Simulation summary

At the GGA-PBE level, rock-salt InSe shows a bulk modulus of 51 GPa. In experiments on it, the bulk modulus is 51.2 GPa (rock-salt, high-pressure phase, extrapolated to zero pressure, powder XRD).

According to GGA-PBEsol, Pt$_2$LaGeSi (space group Pmm2, #25) (+1.5% biaxial strain in the (100) plane) has an electronic density of states near the Fermi level (within about 0.2 eV) of 0.547 states/eV per atom, a total energy per atom referenced to zero strain of 6.049 meV atom⁻¹ and a half-trace of the in-plane stress tensor (compression negative) of 3.453 GPa.

At the PET-OMat-S (machine-learned potential) level, AlInCuMn (space group P4mm, #99) shows a V/N of 15 A^3/atom.

At the GGA-PBE level, Al$_3$NiRu (space group I4mm, #107) (-2% biaxial strain in the (110) plane) shows a V/N of 13 A^3/atom.

At the PBE0@PBE level, Zn2SSe (space group P3m1) shows a calculated direct band gap of 3.181 eV.

According to rev-vdW-DF2, Al5P2As3 (space group R3m) (remark: without LO-TO splitting) has a highest Γ-point phonon frequency of 441 1/cm.

According to GGA-PBEsol, ZnSnO3 (space group C2/m) has a mass density of 6.282 g/cm³, an average nearest-neighbor distance of 1.961 Å, a lattice parameter along the a axis of 12.86 Å, a b of 3.240 Å, a unit-cell parameter c of 6.069 Å and a lattice angle β of the conventional cell of 104.0 degrees.

According to GGA-PBEsol, zinc-blende CuCl (space group F-43m) (+2% uniaxial strain along [001]) has a total energy per atom referenced to zero strain of 0.387 meV atom⁻¹ and a uniaxial normal stress (compression negative) of 0.358 GPa.

According to r²SCAN, LaLuAl2O6 (space group R32) (-1.2% biaxial strain in the (0001) plane) has a (0001) out-of-plane strain of 0.588 %.

At the GGA-PBE level, NbYSi$_4$ (space group I4/mmm, #139) shows an E$_f$ of -0.1 eV atom⁻¹.

At the MS2 level, GePb4C (space group Cm) (remark: doubtful: it includes the strain energy of another functional's geometry) shows an E$_f$ of 0.6 eV atom⁻¹.

According to PET-OMat-S+D3(BJ) (machine-learned potential), ZnHg$_2$Te$_3$ (space group C2, #5) (-0.5% uniaxial strain along [100]) has a V/N of 29 A^3/atom.

According to GGA-PBE, CrAgSe$_2$ (space group R3m, #160) (+3% biaxial strain in the (11-20) plane) has a (11$\bar{2}$0) out-of-plane strain of -2.670 %.

According to r²SCAN, PtNbS$_4$ (space group P2/m, #10) (remark: doubtful: it includes the strain energy of another functional's geometry) has an E$_f$ of -0.7 eV atom⁻¹.

According to WC, a sheet of PtHfS$_4$ (+1.5% biaxial strain in its plane) has a calculated band gap E$_g$ of 0.9 eV.

At the r²SCAN level, AlBiPAs (space group Pmm2, #25) (remark: doubtful) shows an electronic density of states near the Fermi level (within about 0.2 eV) of 0.136 states/eV per atom.

According to DFT-LDA, GeSi3 (space group R3m) has a calculated band gap E$_g$ of 0.5 eV.

According to RPBE+D3, GaB$_5$N$_4$P$_2$ (space group Amm2, #38) has a calculated band gap E$_g$ of 0.3 eV.

At the SevenNet-l3i5 (machine-learned potential) level, SiO2 (space group I41/amd) shows a V/N of 9 A^3/atom. Experiment gives SiO2 (P3221) a volume of 12.58 Å³/atom (298 K, diffraction).

According to revPBE, a sheet of WTe2 has a mean 2D Young's modulus of 83.47 N/m.

At the GGA-PBE level, PbAu$_4$GeP$_4$ (space group Amm2, #38) (+0.75% biaxial strain in the (010) plane) shows a V/N of 21 A^3/atom.

According to r2SCAN+D3(BJ)-ATM, ordered Mg$_{0.25}$Zn$_{0.75}$O (space group P3m1, #156) has a V/N of 12 A^3/atom.

According to r²SCAN, MnSe (space group Fm-3m) (remark: not the ground state) has an E$_f$ of -0.9 eV atom⁻¹. When it is measured, the formation enthalpy is -177.9 kJ/mol (α, 298 K).

According to GGA-PBEsol, PbHg (space group P$\bar{6}$m2, #187) has a calculated band gap E$_g$ of 0.0 eV.

According to PET-OMat-S (machine-learned potential), Li$_2$GeWO$_6$ (space group R$\bar{3}$, #148) has a V/N of 10 A^3/atom.

According to PBE+D3, In2PAs (space group R3m) has an E$_f$ of -0.3 eV atom⁻¹.

According to PET-OMat-S (machine-learned potential), ZrSi$_5$C$_4$Ge$_2$ (space group Pmm2, #25) has a Voigt–Reuss–Hill shear modulus of 38.91 GPa and a Hill Young's modulus E$_H$ of 106.2 GPa.

At the TPSS level, antiperovskite GaCr$_3$N (+3% uniaxial strain along [111]) shows a calculated band gap E$_g$ of 0.0 eV.

According to r²SCAN, NiNaKF$_4$ (space group Fmm2, #42) (-2% biaxial strain in the (110) plane) has a longest K bond length in the first coordination shell of 2.851 Å and a (110) out-of-plane strain of 1.783 %.

According to revPBE, Zn$_2$Cd$_2$Se$_3$Te (space group Pmm2, #25) (remark: doubtful) has a hole effective mass m$_h$* harmonically averaged over directions of 0.192 mₑ.

According to GGA-PBEsol, WO$_3$ (space group Pm$\bar{3}$m, #221) has a VRH Poisson's ratio of 0.275, a polycrystalline P-wave velocity of 7.772 km/s, a transverse elastic wave velocity in the polycrystal of 4.330 km/s and a θ$_D$ from elastic constants of 598.3 K. Experiment gives WO3 (phase not stated) a Debye temperature of 380 K (1 to 55 K, calorimetric, heat capacity).

According to PBE+D3(BJ), I-AuBr (space group I41/amd) (remark: without LO-TO splitting) has a highest Γ-point phonon frequency of 237 1/cm.